Calculated properties

Compound & Space group & Case & Method & Remark & Result & experimental value \\
\hline
Ga$_{2}$NP & #156 & Te-for-P substitution (TeP), substitution level 1/9 & DFT-r2SCAN & - & lattice constant a 3.551 Å; lattice constant c 5.892 Å; mean distance from the doped site to its 4 nearest neighbours 2.543 Å; change in volume per atom 3.113 % & - \\
Rb$_{3}$OBr & #221 & - & DFT-PBE & - & lattice constant a 5.578 Å; density 3.370 g/cm³; mean distance to the nearest neighbour 3.020 Å; mean distance from Rb to its 2 nearest neighbours 2.789 Å & - \\
alpha-MoSi2 & I4/mmm & - & DFT-PBEsol & - & lattice constant a 3.190 Å; lattice constant c 7.821 Å; density 6.347 g/cm³; mean distance to the nearest neighbour 2.586 Å; shortest distance between two atoms 2.580 Å & a = 3.203, c = 7.855 Å (MoSi2 type), density = 6.25 g/cm³ (tetragonal) \\
ruthenium iron carbide RuFe$_{3}$C$_{4}$ & #146 & - & DFT (LDA) & - & lattice constant a 5.839 Å; lattice constant c 6.964 Å; density 7.671 g/cm³; mean distance to the nearest neighbour 1.864 Å; mean distance from Ru to its 4 nearest neighbours 1.993 Å & - \\
t-ZrO$_{2}$ & - & - & DFT-PBEsol & doubtful & lattice constant a 3.576 Å; lattice constant c 5.166 Å; mean distance to the nearest neighbour 2.068 Å & a = 3.592, c = 5.179 Å (diffraction) \\
ordered Hf$_{0.5}$Ti$_{0.5}$O$_{2}$ & #7 & - & DFT-PBE & - & lattice constant a 4.976 Å; lattice constant b 4.985 Å; lattice constant c 5.367 Å; density 7.292 g/cm³; mean distance to the nearest neighbour 1.924 Å; β of the conventional cell 96.62 ° & Hf0.5Ti0.5O2 (Pbcn): density = 7.21 g/cm³ \\
strontium copper antimonide SrCu$_{2}$Sb$_{2}$ & #129 & - & DFT-PBEsol & - & lattice constant a 4.520 Å; lattice constant c 10.66 Å & a = 4.516, c = 10.901 Å (CaBe2Ge2-type tetragonal, 300 K, powder XRD) \\
ordered RuGe$_{0.5}$Si$_{0.5}$ & #4 & - & DFT-PBE & - & lattice constant a 4.807 Å; lattice constant b 4.816 Å; lattice constant c 4.824 Å; density 9.006 g/cm³; mean distance to the nearest neighbour 2.432 Å; β of the conventional cell 90.96 ° & - \\
CuAu-I ordered In$_{0.5}$Ga$_{0.5}$As & - & - & DFT-PBEsol & - & lattice constant a 4.155 Å; lattice constant c 5.904 Å & - \\
PtSeTe & #156 & - & DFT-PBE & - & lattice constant a 3.950 Å; lattice constant c 5.233 Å & - \\
Zr4GaAlC2 & P-6m2 & - & DFT-PBE & - & lattice constant a 3.327 Å; lattice constant c 14.44 Å & - \\
tungsten aluminum silicide W$_{2}$AlSi$_{3}$ & #99 & - & DFT-PBE & - & lattice constant a 3.230 Å; lattice constant c 8.097 Å; density 9.413 g/cm³; mean distance to the nearest neighbour 2.624 Å; shortest distance between two atoms 2.597 Å & - \\
copper aluminum oxide CuAl$_{2}$O$_{4}$ & #141 & Sb-for-Cu substitution (SbCu), substitution level 1/4 & DFT-PBEsol & - & lattice constant a 5.813 Å; lattice constant c 8.177 Å; mean distance from the doped site to its 4 nearest neighbours 2.057 Å; change in volume per atom 4.525 % & - \\
BVS$_{4}$ & #82 & Mo-for-vanadium substitution ($\mathrm{Mo_{V}}$), substitution level 1/5 & DFT-PBEsol & - & lattice constant a 5.080 Å; lattice constant c 9.136 Å; mean distance from the doped site to its 4 nearest neighbours 2.212 Å; change in volume per atom 1.492 % & - \\
InGa3Al2N6 & Cm & - & DFT-PBE & - & lattice constant a 11.97 Å; lattice constant b 3.240 Å; lattice constant c 7.713 Å & - \\
indium gallium aluminum nitride In$_{2}$GaAlN$_{4}$ & #8 & Si-for-Ga substitution (SiGa), x_Si = 25% & DFT-r2SCAN & - & lattice constant a 10.96 Å; lattice constant b 3.296 Å; lattice constant c 5.822 Å; mean distance from the doped site to its 4 nearest neighbours 1.785 Å; change in volume per atom -0.707 % & - \\
lithium copper aluminum oxide LiCu$_{3}$Al$_{4}$O$_{8}$ & #5 & - & DFT-PBEsol & - & lattice constant a 7.449 Å; lattice constant b 7.562 Å; lattice constant c 6.394 Å & - \\
strontium iron arsenide SrFe$_{2}$As$_{2}$ & #139 & - & DFT-PBE & doubtful & lattice constant a 3.976 Å; lattice constant c 11.64 Å; density 6.304 g/cm³; mean distance to the nearest neighbour 2.517 Å; mean distance from Sr to its 22 nearest neighbours 3.574 Å & a = 3.929, c = 12.317 Å, density = 6.098 g/cm³ (ThCr2Si2 type, single crystal, 250 K, single-crystal x-ray diffraction) \\
barium sodium sulfide BaNa$_{2}$S$_{2}$ & #164 & Se-for-S substitution (SeS), substitution level 1/12 & DFT-r2SCAN & - & lattice constant a 4.579 Å; lattice constant c 7.487 Å; mean distance from the doped site to its 7 nearest neighbours 3.053 Å; change in volume per atom 0.884 % & - \\
zirconium nitride ZrN & #194 & - & DFT-PBEsol & - & lattice constant a 3.163 Å; lattice constant c 5.438 Å & - \\
Cs2PbSnBr6 & P4/mmm & - & DFT-PBEsol & - & lattice constant a 5.809 Å; lattice constant c 11.63 Å; density 4.532 g/cm³; mean distance to the nearest neighbour 3.130 Å; mean distance from Br to its 2 nearest neighbours 2.906 Å & - \\
molybdenum nickel phosphide MoNiP & #189 & Cu-for-Ni substitution (CuNi), substitution level 1/9 & DFT-PBEsol & - & lattice constant a 5.826 Å; lattice constant c 3.685 Å; mean distance from the doped site to its 12 nearest neighbours 2.573 Å; change in volume per atom 0.431 % & - \\
lead cadmium telluride Pb$_{3}$CdTe$_{4}$ & #166 & Sb-for-Cd substitution (SbCd), substitution level 1/4 & DFT-PBEsol & - & lattice constant a 4.471 Å; lattice constant c 44.22 Å; mean distance from the doped site to its 6 nearest neighbours 3.078 Å; change in volume per atom 0.685 % & - \\
palladium fluoride PdF$_{4}$ & #109 & Pt-for-Pd substitution (PtPd), substitution level 1/6 & DFT-PBEsol & - & lattice constant a 6.598 Å; lattice constant c 5.911 Å; mean distance from the doped site to its 6 nearest neighbours 1.943 Å; change in volume per atom 0.360 % & - \\